Computed values

DFT (LDA) run on SnGe2SiO8 (Cmm2) finished: lowest optical phonon at the zone centre (negative if imaginary) = 144.6 cm⁻¹
EAM (force field) run on Co3Pt2Ni3 (P4mm) finished: lowest optical phonon at the zone centre (negative if imaginary) = 91.64 cm⁻¹
PET-OMat-S (machine-learned potential) run on Sb2S2Te (I4/mmm), at 4 GPa finished: lowest optical phonon at the zone centre (negative if imaginary) = -55.20 cm⁻¹
MACE-MPA-0+D3(BJ) (machine-learned potential) run on CsRbAu2O4 (Amm2) (remark: doubtful: it relaxed to a cell whose proportions differ from the given one's by over 8%) finished: lowest optical phonon at the zone centre (negative if imaginary) = 55.28 cm⁻¹
DFT-PBEsol run on CdMg4O5 (I-4m2), ε_biax = -2.4% in the (001) plane, all other strains zero finished: lowest optical phonon at the zone centre (negative if imaginary) = 68.80 cm⁻¹, mean electronic relative permittivity = 3.507, long-wavelength refractive index (mean over directions) = 1.873
DFT-PBEsol run on cubic perovskite lead(II) zirconate finished: lowest optical phonon at the zone centre (negative if imaginary) = -133.4 cm⁻¹, mean electronic relative permittivity = 6.954, long-wavelength refractive index (mean over directions) = 2.637, birefringence (extraordinary less ordinary index) = 0.000; vs observed: PbZrO3 (Pbam): electronic permittivity 4.8, refractive index 2.16 (at 589 nm, least principal value)
PET-OMat-S (machine-learned potential) run on TiWRu3Ni3 (Pmm2) finished: lowest optical phonon at the zone centre (negative if imaginary) = 114.5 cm⁻¹
SevenNet-0+D3(BJ) (machine-learned potential) run on MoSSe (P-6m2), -0.75% biaxial strain in the (0001) plane finished: lowest optical phonon at the zone centre (negative if imaginary) = 19.85 cm⁻¹
DFT-PBEsol run on zincblende carborundum, +3% (111) biaxial strain finished: lowest optical phonon at the zone centre (negative if imaginary) = 726.8 cm⁻¹, mean electronic relative permittivity = 7.224, long-wavelength refractive index (mean over directions) = 2.688, birefringence (extraordinary less ordinary index) = -0.054; vs observed: unstrained SiC (F-43m): electronic permittivity 6.52; unstrained SiC (cubic, F-43m): refractive index 2.65 (at 589 nm); unstrained SiC (phase not stated): size of the birefringence 0.043 (single crystal, at 589 nm)
DFT-PBEsol run on Zr6AgGa2 (P-62m) finished: lowest optical phonon at the zone centre (negative if imaginary) = 94.59 cm⁻¹
PBE+D3(BJ) run on GeSSe (P3m1), -0.8% (0001) biaxial strain finished: lowest optical phonon at the zone centre (negative if imaginary) = 125.9 cm⁻¹
DFT-r2SCAN run on Tc2Al (I4/mmm), uniaxial ε_[001] = -2.25%, ε⊥ = 0 finished: lowest optical phonon at the zone centre (negative if imaginary) = 280.9 cm⁻¹
DFT-PBEsol run on zinc-blende ZnSe (F-43m), +2% biaxial strain in the (001) plane finished: lowest optical phonon at the zone centre (negative if imaginary) = 201.8 cm⁻¹
DFT-PBE run on antifluorite dirubidium selenide finished: lowest optical phonon at the zone centre (negative if imaginary) = 74.66 cm⁻¹, mean electronic relative permittivity = 3.335, long-wavelength refractive index (mean over directions) = 1.826, birefringence (extraordinary less ordinary index) = 0.000
CHGNet 0.3.0+D3(BJ) (machine-learned potential) run on protactinium(V) oxybromide (C2/m), applied [100]–[010] shear of +2.4% finished: lowest optical phonon at the zone centre (negative if imaginary) = 21.63 cm⁻¹
PET-OMat-S (machine-learned potential) run on TaNb3As2Sb2 (Cm) finished: lowest optical phonon at the zone centre (negative if imaginary) = 89.77 cm⁻¹
DFT-PBEsol run on Mn2TlS2 (I4/mmm) finished: lowest optical phonon at the zone centre (negative if imaginary) = 47.86 cm⁻¹
SevenNet-l3i5 (machine-learned potential) run on titanium orthosilicate (P2) finished: lowest optical phonon at the zone centre (negative if imaginary) = 16.87 cm⁻¹
DFT-PBE run on KYAg8 (C2/m) finished: lowest optical phonon at the zone centre (negative if imaginary) = 13.38 cm⁻¹
PET-OMat-S (machine-learned potential) run on hcp elemental ruthenium (P63/mmc), -0.8% (10-10) biaxial strain finished: lowest optical phonon at the zone centre (negative if imaginary) = 195.2 cm⁻¹
DFT-PBEsol run on LiC (Immm), ε_biax = +3% in the (010) plane, all other strains zero finished: lowest optical phonon at the zone centre (negative if imaginary) = 256.0 cm⁻¹, mean electronic relative permittivity = 3.304, long-wavelength refractive index (mean over directions) = 1.818
DFT-PBEsol run on Ba3SrTe4 (Pm-3m), ε_[110] = +1%, uniaxial finished: lowest optical phonon at the zone centre (negative if imaginary) = 39.72 cm⁻¹, mean electronic relative permittivity = 6.243, long-wavelength refractive index (mean over directions) = 2.499
PET-OMat-S (machine-learned potential) run on dirhodium trioxide (R-3c) finished: lowest optical phonon at the zone centre (negative if imaginary) = 186.6 cm⁻¹
GFN1-xTB (tight binding) run on zirconium disulphide, 2D sheet, uniaxial Δa/a0 = -1.5%, with a the shortest lattice vector finished: lowest optical phonon at the zone centre (negative if imaginary) = 164.2 cm⁻¹